scandium gallium nitride Sc2GaN3 (Immm, orthorhombic), neutral Ga-on-Sc antisite (GaSc), 30-atom cell, from the pure elements / PET-OMAD-S (machine-learned potential) / formation energy 3.86 eV
WMoS2Te2 (Cm) / rev-vdW-DF2 / formation energy -0.55 eV per atom
RbKH2 (R-3m), (11-20) surface, 8.3 Å film / PET-OMAD-S (machine-learned potential) / surface energy 0.27 J/m²
Ti2SiGe (C2/m, monoclinic) / PBE / density of states within about 0.2 eV of the Fermi level 0.562 states/eV per atom / shear modulus (Hill average) 52.81 GPa / Young's modulus (Hill average) 138.5 GPa
intermetallic CuInAl, thin film exposing the (110) face, about 9 Å thick, with Mg for the outermost In / PBE / mean distance to the nearest neighbour 2.541 Å / height between the outermost atoms 6.627 Å / distance from a replaced site to the nearest atom of the rest of the film 2.600 Å
CdHgSSe (R3m) / revPBE+D3(BJ) / volume 27.1 Å³ per atom
indium aluminum phosphide In2AlP3 (Cc, monoclinic), (010) facet, 7.0 Å film / LDA / electron affinity 4.05 eV
ferroelectric NaNO2, (100) facet, 8.9 Å film / HSE06@PBE / computed smallest direct gap 4.391 eV; vs observed: bulk NaNO2 (Imm2): optical gap 3.14 eV (single crystal, 298 K, approximate, optical absorption edge)
indium gallium aluminum nitride In2Ga3AlN6 (P3m1, trigonal), neutral Ga vacancy (VGa) (site 1 of 3), 36-atom cell / PBE (remark: doubtful: the moment doesn't fit the electron count, so bands are partly filled on this k-mesh) / net spin moment of the cell 2.75 μB / largest spin moment on one atom 0.531 μB
Al2CO (Ima2, orthorhombic), (010) facet, 7.8 Å film / LDA (remark: doubtful: it includes the strain energy of another functional's geometry) / surface energy 1.54 J/m²
intermetallic CoCu (C2/m, monoclinic) / PET-OMat-S (machine-learned potential) / formation energy 0.13 eV per atom
cubic Ag2O (Pn-3m) / PBE+D3(BJ) / volume 18.2 Å³ per atom; vs observed: volume 17.50 Å³/atom (diffraction)
Hf2ZrSe3Te3 (P3m1, trigonal), Sn substituting for Hf (SnHf) (site 2 of 2), 1 in 8 / PBE+D3(BJ) / substitution energy 2.89 eV
Ta6C2N (P312), (11-20) surface, 8.1 Å film / PBE (remark: doubtful: the cell's symmetry or starting geometry may have kept it from a lower structure) / surface energy 3.47 J/m²
lead bromide PbBr2 (P3m1, trigonal), two-dimensional crystal, 1 layer / HSE06@PBE / ionization energy 7.54 eV
PtNiAl3 (Cm), Zn substituting for Al (next to 6 Al, 2 Ni and 3 Pt), under -0.5% of biaxial strain in the (11-20) plane, 1 in 18 / PBE (remark: doubtful: it includes the strain energy of another functional's geometry) / substitution energy 0.91 eV